* NaNiO2 (#14), +2% isotropic strain within the (001) plane: PBEsol (remark: doubtful) average DOS within approximately ±0.2 eV of the Fermi level 0.184 states/eV per atom, near-E_F spin polarization 92.78 %
* Ga2AlP3 (I-4m2), -1.5% biaxial strain in the (001) plane: PBEsol (remark: without LO-TO splitting) highest Γ-point phonon frequency 456 cm⁻¹
* ZnInMnO4 (Imma): r²SCAN magnetization M 0.00 μ_B/atom
* Al4P2AsSb (#25): SevenNet-l3i5 (machine-learned potential) θ_D from the mean sound velocity 362.0 K
* Al2Ga2PAs3 (#160): PBEsol formation energy -0.40 eV per atom
* wurtzite-derived ZnSiN2, under uniaxial strain of -0.75% in the [100] direction: PBEsol static dielectric constant κ 9.6
* LuGaAl2O6 (R3): PBE θ_D from the mean sound velocity 559.0 K
* Pb6SeTe5 (#12), -1.2% isotropic strain within the (100) plane: PBE effective mass of electrons 0.13 m_0
* GeBrI, sheet, +1.5% biaxial strain in its plane: r²SCAN (remark: doubtful) electron affinity 4.23 eV
* Pd4Au3Ag2Sn3 (#164), -2.4% isotropic strain within the (11-20) plane: r²SCAN average DOS within approximately ±0.4 eV of the Fermi level 0.366 states/eV per atom, E_strained − E_unstrained 10.08 meV atom⁻¹, mean in-plane stress σ_∥ (positive = tensile) -4.133 GPa
* Ta2In3 (#83): PBEsol (remark: without LO-TO splitting) highest Γ-point phonon frequency 179 cm⁻¹
* InGaPAs (#24): PBE directionally averaged hole effective mass (harmonic mean) 0.083 m_0, arithmetic mean of the Voigt and Reuss shear moduli 35.56 GPa, Hill-averaged Young's modulus 89.20 GPa, ν_VRH 0.254, theoretical Vickers hardness (H_v, empirical model) 5.370 GPa
* WC-type NbN: LDA DOS at E_F 0.115 states/eV per atom
* WC-type MoN: PBE crystal density 8.995 g/cc, mean NN distance 2.184 angstrom, unit-cell edge length a 2.869 angstrom, lattice parameter c 2.848 angstrom, average of the 6 shortest interatomic distances from the Mo site 2.184 angstrom [expt.: a = 2.87, c = 2.81 Å (Bh); MoN (phase not stated): density = 9.18 g/cm³]
* MoTaSi2 (#25), at a pressure of 2.5 GPa: r²SCAN volume per atom 14.7 A^3/atom
* GeZrTi2O8 (#119), same cell size and shape as HfZrTi2O8: PBEsol effective mass of electrons 0.87 m_0
* InAl3P2As2 (Pm), +2.4% biaxial strain in the (001) plane: PBE (remark: without LO-TO splitting) highest Γ-point phonon frequency 378 cm⁻¹
* Sr2BiTaO6 (P4/mmm): BLYP min. optical phonon freq. at Γ (imag. as negative) -235.6 cm⁻¹
* ZrNbNi2Si4 (#47): PBEsol crystal density 6.182 g/cc, mean NN distance 2.582 angstrom, unit-cell edge length a 3.624 angstrom, lattice parameter b 3.678 angstrom, lattice parameter c 8.341 angstrom, mean first-shell distance ⟨R⟩ for the Ni site 2.705 angstrom
* Ni3Au2Cd3 (#47), +1.6% isotropic strain within the (001) plane: PBE (remark: without LO-TO splitting) highest Γ-point phonon frequency 184 cm⁻¹
* CuSnO2 (#74): PBE+D3(BJ) magnetization M 0.17 μ_B/atom
* wurtzite InN, +2% isotropic strain within the (0001) plane: PBEsol volume per atom 15.8 A^3/atom [expt.: unstrained InN (P63mc): volume = 15.39 Å³/atom (diffraction)]
* BiSbSeTe2 (#1), shear strain of +2.25% between the [100] and [001] directions: PBE+D3 calculated bandgap energy 0.18 eV
* W4NbC5 (#139): PET-OMat-S (machine-learned potential) formation energy 0.09 eV per atom